Within r2SCAN+U, Ba2CaWO6(100) surface in I4/m is found to have an E_surf of 1.1 J m-2.
Within HSE06, AlSb in Pa-3 is found to have a computed band gap of 0.5 eV. As measured, AlSb (F-43m) has a band gap of 1.58 eV (indirect).
CdB4N4 in P-6m2 was studied in r2SCAN, where its spectral width of the transparent region above the lowest plasmon frequency equals 0.10 eV, its photon-energy span of the hyperbolic band equals 0.88 eV, its C* equals 16, its CIELAB lightness equals 70, its a* equals -6 and its b* value equals 15.
Li4YZnP3 in R3m was studied in HSE06, where its minimum direct CB1–CB2 splitting near the CBM (HSE06, up to 5 eV) equals 1.48 eV and its limited conduction-band DOS effective mass from HSE06 equals 1.39 m0.
Within r2SCAN+rVV10, Pb7Bi4Te13 in P-1 is found to have a total magnetic moment per atom of 0.0 μB/atom.
Within r2SCAN+U, In3MoF6 in Fm-3m is found to have an enthalpy of formation of -2.1 eV/atom.
CeBiNSe2(001) surface in P4/nmm was studied in r2SCAN, where its E_surf equals 0.1 J m-2.
YGeSiH4BrF2 in P2/m was studied in an independent-particle absorption spectrum (r2SCAN, shifted to HSE06's gap), where its computed absorption onset relative to the band gap equals 0.18 eV, its Δn at 589 nm equals 0.370 and its index of refraction n for 589 nm light equals 1.91.
Li2IrSi3 in P63/mmc was studied in r2SCAN+rVV10, where its modulus of rigidity equals 78 GPa and its Young's modulus equals 194 GPa.
Ni5Be4Si2 in P-3m1 was studied in r2SCAN, where its phonon-limited resistivity at 300 K along the most conductive direction (r2SCAN) equals 10.09 uOhm cm, its ratio of the largest to the smallest principal resistivity calculated with r2SCAN equals 1.22, its ρph(77 K) from Ziman's formula with r2SCAN equals 0.91 uOhm cm, its relative temperature coefficient of the electron-phonon resistivity, d(ln ρ)/dT, at 300 K equals 0.434 % per K, its r2SCAN Drude scattering time τ at 300 K equals 16.4 fs and its plasma energy ħω_p (r2SCAN) equals 5.26 eV.
Within r2SCAN+U, MoF4 in Fdd2 is found to have a mean atomic volume of 14 Å^3/atom.
Within r2SCAN, Ag3Sn2Si3P6 in I-43m is found to have a modulus of rigidity of 39 GPa and a Young's modulus of 100 GPa.
Na2MgNb4O8 in R-3m (gap: G0W0) was studied in the Bethe-Salpeter equation (on r2SCAN's bands, from G0W0's gap), with any spin-orbit correction, where its optical gap (first bright exciton, SOC-corrected) equals 2.33 eV.
Ru4AlSi3 in Im-3m was studied in r2SCAN, where its bulk modulus B0 equals 271 GPa.
Within r2SCAN+rVV10, ZnIn22SnO32 in R3m is found to have a crystallographic density Dx of 6.89 g/cm^3, a cohesive energy (E_coh) of 4.45 eV/atom and a density of states at the Fermi level of 0.04 per eV per atom.
Within r2SCAN+rVV10, CaSnN2 in R-3m is found to have a modulus of rigidity of 106 GPa and a Young's modulus of 262 GPa.
Within r2SCAN, Be4Si2PN7 in C2 is found to have a bulk modulus B0 of 237 GPa.
MnAl2O4 in Pnma was studied in Boltzmann equation in r2SCAN+U, where its off-diagonal share of the phonon thermal conductivity at 300 K in an r2SCAN+U BTE calculation equals 6.42 % and its average phonon linewidth-to-frequency ratio at 300 K from the Boltzmann transport equation with r2SCAN+U equals 1.55 %.
Within G0W0 with spin-orbit coupling, paracostibite CoSbS is found to have a computed band gap of 0.9 eV. Experimentally, it has a band gap of 0.62 eV (single crystal, 10 K, absorption edge in optical conductivity).
Within r2SCAN, MoZnGa2 in I4/mmm is found to have a line resistivity at 8 nm linewidth and 300 K (square cross-section, r2SCAN) of 42.8 uOhm cm.
Within r2SCAN+rVV10, GeSiTe3 in P-31m is found to have a mean atomic volume of 29 Å^3/atom.
Within anisotropic Eliashberg theory in r2SCAN, Li3Pd2CuH9 in P-3m1 (spin-orbit: if heavy) is found to have a Tc (anisotropic Eliashberg, r2SCAN, any SOC correction included) of 10.2 K.
Within HSE06 with independent particles, Bi2CrRhO6 in R3 (wavelength: 193) is found to have an optical absorption coefficient at 193 nm (HSE06 bands) of 110.06 per μm and an electronic contribution to the relative permittivity from HSE06 bands at the independent-particle level of 6.32.
BiTh3Te2 in P4/mmm was studied in r2SCAN+rVV10, where its enthalpy of formation equals -1.1 eV/atom.
Within r2SCAN, TaBeB(20-1) surface in C2/m is found to have an E_vac − EF of 5.0 eV.
Within r2SCAN+rVV10, Zn3Al5SiSb3Te4 in Pm is found to have a crystallographic density Dx of 4.57 g/cm^3, an E_hull (compound itself excluded from the hull) of 24 meV per atom and a cohesive energy (E_coh) of 3.26 eV/atom.
Tc2Os3C(10-10) surface in P-6m2 was studied in r2SCAN, where its E_surf equals 3.5 J m-2.
SiO2 in Pm was studied in r2SCAN, of the electrons alone, at long wavelengths, where its birefringence Δn equals 0.002 and its refraction index equals 1.461. As measured, SiO2 (quartz (amethyst), P3121) has a size of the birefringence of 0.009 (single crystal). As measured, SiO2 (quartz) has a refractive index of 1.544 (at 589 nm, uniaxial crystal).
Within r2SCAN+rVV10, CuZn2 in P-3m1 is found to have a total magnetic moment per atom of 0.0 μB/atom.
MgNiO2 in P4/mmm (temperature: 300, grain: 20) was studied in r2SCAN+U (remark: without scattering by spins), where its largest principal value of the r2SCAN+U BTE lattice thermal conductivity tensor at 300 K equals 46.89 W/mK, its κl,avg (300 K, isotopically pure, BTE, r²SCAN+U) equals 48.12 W/mK, its a-axis lattice thermal conductivity κ_lat at 300 K (r2SCAN+U, phonon BTE) equals 46.89 W/mK, its lattice thermal conductivity along the b axis at 300 K (BTE, r2SCAN+U) equals 46.89 W/mK and its c-axis lattice thermal conductivity at 300 K from the Boltzmann transport equation with r2SCAN+U equals 42.72 W/mK.
Within HSE06, TmBiO3 in R-3 (remark: 4f levels left out) is found to have a computed Eg (direct) of 3.95 eV and a computed band gap including spin-orbit coupling of 3.74 eV.
Within r2SCAN, AgMgBeAlTe4(110) surface in I-4 is found to have an E_surf of 0.4 J m-2.